First-principles data

- RuTa3 in Pm-3n, #223: HSEsol+SOC density of states N(E) averaged over approximately EF ± 0.2 eV 0.478 states/eV per atom
- Cs4TlCl5 in I4, +2.4% uniaxial strain along [100]: DFT (r2SCAN) (remark: without LO-TO splitting) highest Γ-point phonon frequency 124 cm⁻¹
- potassium sulfhydrate in P21/m, #11: DFT (PBEsol) cell volume per atom 22.1 Å3/atom
- Hg4MgSTe4 in I-4m2, #119, (001)-plane biaxial strain: +0.75%: N12 strain energy per atom 0.399 meV atom⁻¹, average in-plane stress (tensile positive) 0.292 GPa
- Al3As2Sb in I-4m2, at 6 GPa: DFT (PBEsol) cell volume per atom 23.1 Å3/atom
- TiHf2SiC4 in P3m1, #156, at 4 GPa: GLLB-SC computed minimum direct energy gap 2.054 eV
- W2S3Te in P3m1, -2% uniaxial strain along [11-20]: vdW-DF2 cell volume per atom 22.1 Å3/atom
- AgAl3Ba2 in R-3m, #166: SevenNet-l3i5 (machine-learned potential) (remark: without LO-TO splitting) highest Γ-point phonon frequency 188 cm⁻¹
- GaAl3P2As2 in Amm2, #38, uniaxially strained by +0.8% along [100]: DFT (r2SCAN) cell volume per atom 21.7 Å3/atom
- Ga2SiSe in I-42d, -0.5% biaxial strain in the (100) plane: r²SCAN+D3(BJ) relative permittivity εr (electronic contribution, averaged over directions) 11.02, long-wavelength index of refraction (isotropic average) 3.320
- Zn3Hg2Cd3S8 in P3m1, #156, (0001)-plane biaxial strain: -3%: DFT (r2SCAN) cell volume per atom 22.4 Å3/atom
- Sn4S5 in I4/m, #87, (110)-plane biaxial strain: +2.4%: optB88-vdW cell volume per atom 25.7 Å3/atom
- hR24-tungsten triboride in R-3m, #166: PET-OMAD-S (machine-learned potential) cell volume per atom 9.1 Å3/atom
- Al9Nb2Mo in Fmmm, #69: DFT (PBEsol) enthalpy of formation -0.37 eV per atom
- PbZr2AsTe2 in P-4m2, #115: DFT (PBEsol) density of states N(E) averaged over approximately EF ± 0.2 eV 0.422 states/eV per atom
- FeMn3Sc2 in R-3m, #166: hybrid DFT (HSE06) computed E_gap 0.00 eV
- SbAlO2S in P4mm, #99: DFT (PBEsol) enthalpy of formation -1.67 eV per atom
- In2CuAsSe2 in I-4m2, #119, (001)-plane biaxial strain: +3%: DFT (r2SCAN) (remark: without LO-TO splitting) highest Γ-point phonon frequency 215 cm⁻¹
- cubic barium zirconium oxide in Pm-3m, #221, uniaxially strained by -1% along [001]: DFT (r2SCAN) cell volume per atom 14.8 Å3/atom [lab value: unstrained BaZrO3 (Pm-3m): volume = 14.73 Å³/atom (diffraction)]
- AlNb2N in R-3m, #166: hybrid DFT (HSE06) density of states N(E) averaged over approximately EF ± 0.2 eV 0.511 states/eV per atom, ⟨vF⟩ 3.463 10⁵ m/s, C11 309.4 GPa, C12 164.3 GPa, C13 127.0 GPa, C33 376.4 GPa
- Al3Pd2Y in P6/mmm, #191: r²SCAN+SOC cell volume per atom 17.4 Å3/atom
- Sc2S2Se in R-3m, #166: HSE06+D3 density 3.393 g cm⁻³, average nearest-neighbour interatomic distance 2.547 Å, cell length a 3.780 Å, lattice constant c 27.65 Å, ⟨d⟩ from the Sc site to its 6 NNs 2.655 Å
- Sr2H3Br in P-3m1, #164, constrained to the Ba2H3Br lattice: DFT (r2SCAN) minimum optical phonon frequency ω_min at the Γ point (imaginary modes negative) 45.31 cm⁻¹, relative permittivity εr (electronic contribution, averaged over directions) 3.575, long-wavelength index of refraction (isotropic average) 1.891
- Ga2InTi3 in P4/mmm, #123: PET-OMAD-S (machine-learned potential) cell volume per atom 16.2 Å3/atom